Simulation summary

[PBE] epsilon-SnAg3(100) (space group Pmmn), slab thickness = 7.3 Å: mean nearest-neighbour (NN) spacing = 2.979 Å, extent of the slab's atomic coordinates along the surface normal = 5.131 Å, minimum interatomic distance = 2.913 Å
[AM05] GeCSi3 (space group Cm): calculated Eg = 0.0 eV
[PBE] Mo2Pt3Pd (space group Pmm2), (110) surface, 6.7 Å film (remark: doubtful: it includes the strain energy of another functional's geometry): E_surf = 2.0 J m⁻²
[LDA] BiSbSe2Te (space group R3m), two-dimensional structure, 1L: ionization potential (IP) = 5.7 eV
[PET-MAD-S 1.6 (machine-learned potential)] Hf2ZrTi2N5 (space group I4/mmm), (110) surface, 6.6 Å film: E_surf = 1.4 J m⁻²
[PBEsol] HgMg5STeSe4 (space group Cm): direction-averaged hole mass mh (harmonic mean) = 0.406 m_e, mixing energy relative to Mg5HgSTe5 and Mg5HgSSe5 in the Cm structure = 21.76 meV/atom
[r²SCAN] α-PbO2-type SnO2 (space group Pbcn): a-axis lattice constant = 4.739 Å, unit cell dimension b = 5.754 Å, lattice parameter c = 5.248 Å, mass per unit volume = 6.996 g/cc, mean nearest-neighbour (NN) spacing = 2.038 Å, minimum interatomic distance = 2.038 Å [experiment: a = 4.714, b = 5.727, c = 5.214 Å (powder, X-ray diffraction, on the paper's own axes); SnO2 (cassiterite, P42/mnm): density 7.02 g/cm³ (specific gravity)]
[PBEsol] ScCuSe2(110) (space group I-42d), slab thickness = 8.0 Å: E_surf = 0.3 J m⁻²